1. Fe2CoNi in Pmma, (100) facet, d_slab = 5.3 Å: DFT-PBEsol work function 4.79 eV
2. C40 NbSi2 in P6422: DFT-PBEsol volume 14.4 Å³ per atom; vs measured: volume 14.60 Å³/atom (diffraction)